Computed values

| Formula | Symmetry | System | Method | Remark | Result | measured |
|---|---|---|---|---|---|---|
| antifluorite sodium selenide | - | - | DFT-PBE | - | theoretical band gap 2.1 eV | - |
| ordered Sn0.5Si0.5O2 | I-4, no. 82 | uniaxial strain ∥ [001]: -2.4% | HSE06@PBE | - | theoretical minimum direct band gap 5.426 eV | - |
| diamond-cubic germanium | Fd-3m, no. 227 | 2 GPa | MACE-MPA-0 (machine-learned potential) | - | average volume per atom 23 Å³/atom | Ge (Fd-3m) at ambient pressure: volume 22.63 Å³/atom (diffraction) |
| cubic cadmium telluride | - | - | DFT-r2SCAN | - | m_e* 0.09 m₀ | electron mass 0.11 m_e (zincblende, 300 K) |
| AuPd2In | P-3m1 | on the lattice of AuAg2In | LAK | doubtful | avg. Fermi velocity v_F 6.346 10⁵ m/s | - |
| ZrSiC2 | P3m1 | - | DFT-PBEsol | doubtful | m_e* 0.25 m₀ | - |
| PbGe | F-43m | on the lattice of SnGe | DFT-PBE | without LO-TO splitting | highest optical phonon frequency at Γ 198 cm⁻¹ | - |
| ordered Sc0.25Ga0.25Al0.5N | I-4, no. 82 | - | DFT (LDA) | - | theoretical minimum direct band gap 3.331 eV | - |
| ZrTiNb2N4 | I-4m2 | - | DFT-PBEsol | without LO-TO splitting | highest optical phonon frequency at Γ 614 cm⁻¹ | - |
| germanium dioxide | I4_1/amd, no. 141 | - | PBEsol on HSE06 bands+SOC | - | mean mobility of electrons over crystal directions at 300 K 374.3 cm2/V·s; basal-plane component of the electron mobility tensor at 300 K 367.7 cm2/V·s; electron mobility parallel to c at 300 K 387.5 cm2/V·s | - |
| potassium dichloroiodate | R-3m, no. 166 | - | PBEsol0 | - | theoretical band gap 3.8 eV | - |
| rock-salt calcium sulfide | - | (111)-plane biaxial strain: +1.6%, cell clamped out of plane | DFT-HSE06 | - | theoretical band gap 3.4 eV | unstrained CaS (NaCl structure, Fm-3m): band gap 4.43 eV (2 K, indirect, X-Gamma) |
| ordered Mg0.5Cd0.5S | P3m1, no. 156 | uniaxial strain ∥ [0001]: +3% | PBE0@PBE | - | theoretical band gap 3.6 eV | - |
| GaAl2AsSb2 | Cm | - | DFT-PBEsol | - | minimum optical phonon frequency ω_min at the Γ point (imaginary modes negative) 59.18 cm⁻¹; κ_l,avg (300 K) 24.07 W/m·K; κ_l,avg (300 K, no isotope scattering) 24.45 W/m·K | - |
| epsilon-ZrH2 | I4/mmm | - | DFT-r2SCAN | - | average DOS within approximately ±0.2 eV of the Fermi level 0.199 states/eV per atom; avg. Fermi velocity v_F 4.510 10⁵ m/s; direction-averaged Drude plasma frequency 3.741 eV; intraband plasma energy for polarisation parallel to the basal plane 3.716 eV; c-axis Drude plasma frequency 3.793 eV; orientation-averaged ρλ product 19.39 10⁻¹⁶ Ω m² | - |
| TaWCSi | P3m1, no. 156 | - | DFT-PBEsol | without LO-TO splitting | highest optical phonon frequency at Γ 650 cm⁻¹ | - |
| NaYO2 | R-3m | - | DFT-PBEsol | - | shear modulus (VRH average) 55.91 GPa; Hill-averaged Young's modulus 138.5 GPa; c11 232.2 GPa; c12 62.65 GPa; c13 32.94 GPa | - |
| SrAg2Si2 | I4/mmm | - | DFT-PBEsol | - | a 4.340 Å; c 10.38 Å; ρ_calc 6.107 g/cc; average nearest-neighbor distance ⟨d_NN⟩ 2.630 Å | a = 4.383, c = 10.464 Å (X-ray powder diffraction), density 5.94 g/cm³ (ThCr2Si2 type, X-ray density, X-ray diffraction) |
| KO3Br | R3m | +3.6% biaxial strain in the (0001) plane, other dimensions held | DFT (LDA) | - | theoretical band gap 3.3 eV | - |
| ordered MoAs0.5P0.5 | P-6m2, no. 187 | - | DFT-r2SCAN | - | average DOS within approximately ±0.2 eV of the Fermi level 0.418 states/eV per atom; avg. Fermi velocity v_F 5.788 10⁵ m/s; shear modulus (VRH average) 130.4 GPa; Hill-averaged Young's modulus 324.7 GPa; c11 326.5 GPa; c12 116.1 GPa | - |
| B2 TcTi | - | - | DFT (LDA) | - | c44 67.41 GPa; isotropic Poisson ratio (VRH) 0.335; v_L (polycrystal) 6.395 km s⁻¹; S-wave velocity of the polycrystalline material 3.184 km s⁻¹; Debye temperature derived from elastic moduli 440.6 K | - |
| cubic aluminum phosphide | - | ε_biax = +1.6% in the (110) plane | HSE06@PBE | - | theoretical minimum direct band gap 3.772 eV | unstrained AlP (cubic, F-43m): smallest direct gap 3.6 eV (4.2 K, at Γ point) |
| hcp zinc | P6_3/mmc, no. 194 | ε_biax = +1.5% in the (11-20) plane | DFT (LDA) | - | average DOS within approximately ±0.2 eV of the Fermi level 0.201 states/eV per atom; avg. Fermi velocity v_F 14.26 10⁵ m/s; strain energy per atom 3.766 meV/atom; half-trace of the in-plane stress tensor (compression negative) 2.917 GPa | - |
| HfPtSi | F-43m | - | rSCAN | - | reciprocal of the direction-averaged inverse hole effective mass 0.403 m₀; shear modulus (VRH average) 74.16 GPa; Hill-averaged Young's modulus 195.1 GPa; c11 249.6 GPa; c12 139.3 GPa | - |
| ZnK4AsP | R3m, no. 160 | - | HSEsol | - | theoretical band gap 1.5 eV | - |
| Zn2SrSb2 | P-3m1, no. 164 | ε_biax = +3% in the (0001) plane | DFT-PBE | - | strain energy per atom 12.78 meV/atom; half-trace of the in-plane stress tensor (compression negative) 2.350 GPa | - |
| zinc-blende BeSe | F-43m | - | DFT-PBEsol | - | shear modulus (VRH average) 53.80 GPa; Hill-averaged Young's modulus 131.8 GPa; c11 131.6 GPa; c12 54.29 GPa; c44 67.12 GPa | - |
| Ni2LaSi2 | I4/mmm, no. 139 | - | rSCAN | - | average volume per atom 16 Å³/atom | - |
| ordered Mg0.5Zn0.5O | P-6m2, no. 187 | ε_biax = -2% in the (0001) plane | rigid-ion Morse (force field) | - | strain energy per atom 8.612 meV/atom; half-trace of the in-plane stress tensor (compression negative) -6.620 GPa | - |
| wurtzite ZnO | P63mc | +2.25% biaxial strain in the (0001) plane, other dimensions held | PW91 | - | m_e* 0.14 m₀ | unstrained ZnO (hexagonal (C6v), P63mc): electron mass 0.28 m_e (single crystal) |
| cristobalite-type boron phosphate | - | 4.5 GPa | DFT-PBEsol | without LO-TO splitting | highest optical phonon frequency at Γ 1089 cm⁻¹ | - |
| marcasite-type ruthenium diarsenide | Pnnm, no. 58 | ε_biax = -1% in the (001) plane | PET-MAD-S 1.6 (machine-learned potential) | - | minimum optical phonon frequency ω_min at the Γ point (imaginary modes negative) 131.8 cm⁻¹; κ_l,avg (300 K) 33.61 W/m·K; κ_l,avg (300 K, no isotope scattering) 36.33 W/m·K | unstrained RuAs2 (Pnnm): thermal conductivity 16 W/(m K) (polycrystal, 295 K, laser flash) |